Computed values

rMS-RPBEl predicts that ScHf3Ta2 (P-62m, hexagonal) has an average volume per atom of 20.9 Å³ per atom.
r²SCAN predicts that Sr2GeO4 (P2_1/m, monoclinic) (at 4 GPa) has a lowest zone-center optical phonon frequency (negative if imaginary) of 19.22 cm-1, a one-third of the trace of the high-frequency dielectric tensor of 3.157 and an isotropically averaged refractive index n(λ → ∞) of 1.777.
LDA predicts that CsI2 (C2/m, monoclinic) (-2% biaxial strain in the (100) plane) has a strain energy E_s of 3.151 meV/atom and an average of the two in-plane principal stresses (tension taken as positive) of -0.535 GPa.
r²SCAN predicts that TaNb4Mo (Cmmm) has a density of 10.23 g/cm3, a mean nearest-neighbour distance of 2.792 Å, a lattice parameter along the a axis of 3.265 Å, a b-axis length of 13.91 Å, a c-axis length of 4.636 Å and a Nb–neighbour distance averaged over the 8 closest atoms of 2.843 Å.
Experimentally, unstrained AgAlO2 (3-layer polytype, R-3m) has a highest zone-centre phonon of 711 cm⁻¹ (powder, Raman). r²SCAN gives AgAlO2 (P6_3/mmc, hexagonal) (+1% biaxial strain in the (0001) plane) (remark: without LO-TO splitting) a highest phonon wavenumber at q = 0 (without LO–TO splitting) of 795 cm-1.
LDA gives WC-type HfS (P-6m2, hexagonal) a N(E) within ~0.2 eV of E_F of 0.071 states/eV per atom.
PBEsol predicts that Ti5TaSb2 (P-4m2, tetragonal) has an E_f of -0.39 eV/atom.
r²SCAN predicts that Ca2ScBiO6 (R-3, rhombohedral) has a bulk modulus of 130 GPa.
r²SCAN predicts that MgTiGa2 (P4/mmm) (+1.6% uniaxial strain along [001]) has a ⟨ε_⊥⟩ of -0.382 %.
r²SCAN gives MgGeP2O8 (C2/m, monoclinic) (-2% uniaxial strain along [001]) an average volume per atom of 10.3 Å³ per atom.
PBEsol predicts that CaRuRhAs2 (I-4m2, tetragonal) has an average volume per atom of 17.6 Å³ per atom.
PBEsol gives MnCuZn6 (P4/mmm, tetragonal) (-1% biaxial strain in the (001) plane) (remark: doubtful: it relaxed to a cell whose proportions differ from the given one's by over 8%) an average volume per atom of 13.0 Å³ per atom.
HSE06 predicts that RhVO4 (I4_1md, tetragonal) (on the lattice of RhTaO4) has a calculated direct band gap of 1.507 eV.
PET-OMat-S (machine-learned potential) gives ZnNbCu4 (F-43m) (on the lattice of MgNbCu4) a lowest zone-center optical phonon frequency (negative if imaginary) of 68.30 cm-1.
PBEsol on HSE06 bands with spin–orbit coupling gives ordered Ga0.75Al0.25N (I-42m, tetragonal) (-4.5% uniaxial strain along [001]) (remark: doubtful) a p-type carrier mobility at 300 K (orientational average) of 101.7 cm²/Vs, a μ_p (∥ stress, 300 K) of 150.8 cm²/Vs and a mean hole mobility transverse to the applied stress at 300 K of 77.16 cm²/Vs.
r²SCAN gives antiperovskite Gd3AlC (remark: without LO-TO splitting) a highest phonon wavenumber at q = 0 (without LO–TO splitting) of 259 cm-1.
r2SCAN0 predicts that ordered Cd0.5Zn0.5S0.75Se0.25 (Cmm2, orthorhombic) (+2.4% uniaxial strain along [010]) has a calculated band gap of 3.13 eV.
PBEsol gives SrMgZn2F8 (Cmmm, orthorhombic) (+2.4% biaxial strain in the (001) plane, other dimensions held) an ε(0) of 10.8.
r2SCAN-L predicts that IrPd3Al4 (P4/mmm, tetragonal) (remark: doubtful: it includes the strain energy of another functional's geometry) has an E_f of -0.85 eV/atom.
SCAN+rVV10 gives ordered In0.5Ga0.5S (I4/mcm, tetragonal) (remark: doubtful: it includes the strain energy of another functional's geometry) an E_f of -0.73 eV/atom.
PBEsol gives LuTaN2 (P6_3/mmc, hexagonal) a bulk modulus of 278 GPa.
LAK gives alpha′-Ag3In (Pm-3m) (+1% uniaxial strain along [111]) (remark: doubtful: the k-mesh, or the interpolation on it, may be too coarse) a strain energy E_s of 0.036 meV/atom and an axial stress under uniaxial loading (tensile positive) of 0.284 GPa.
As measured, unstrained NiFe (alloy, Fm-3m) has an ordered moment of 2.6 μB (for Fe, neutron diffuse scattering). PBEsol gives L10 NiFe (P4/mmm) (+1.5% biaxial strain in the (110) plane, other dimensions held) a N(E) within ~0.2 eV of E_F of 0.641 states/eV per atom, an average band velocity magnitude at E_F of 4.492 10⁵ m/s, a spin polarization around the Fermi energy of -38.33 %, a maximum site-projected spin moment of 2.652 μ_B, a strain energy E_s of 6.617 meV/atom and an average of the two in-plane principal stresses (tension taken as positive) of 6.479 GPa.
PET-OMat-S (machine-learned potential) predicts that YRhNi (Imma, orthorhombic) has an E_f of -0.61 eV/atom.
HSE06 predicts that Cd2PdCuP2 (P-6m2, hexagonal) has a calculated band gap of 0.00 eV.
PBEsol gives BeZnTe2 (Pmn21) (+2.4% uniaxial strain along [001], other dimensions held) an ε(0) of 10.3.
HSE06 gives A15 V3Rh (remark: doubtful: the average over energy may be far from the value at the Fermi level itself, and can even change the other way) a N(E) within ~0.2 eV of E_F of 0.359 states/eV per atom.
HSE06 predicts that CsNS3 (R3m, rhombohedral) has an E_f of 0.01 eV/atom.
r²SCAN gives Ta2WTi (Fm-3m, cubic) a N(E) within ~0.2 eV of E_F of 1.398 states/eV per atom, a directionally averaged bare plasma frequency of 7.528 eV and a product of resistivity and electron mean free path, averaged over directions of 4.625 10⁻¹⁶ Ω m².
PBEsol gives AgGaTe2 (I-42d) (remark: doubtful: the gap is so narrow that the bands may be inverted) a directionally averaged hole effective mass (harmonic mean) of 0.075 m_e.
r²SCAN predicts that TaAs (I41md) (+4.5% shear strain between [001] and [110]) has a lowest zone-center optical phonon frequency (negative if imaginary) of 124.6 cm-1.
PBEsol predicts that LaMn2Ga2 (I4/mmm, tetragonal) (remark: not the ground state) has an E_f of -0.19 eV/atom.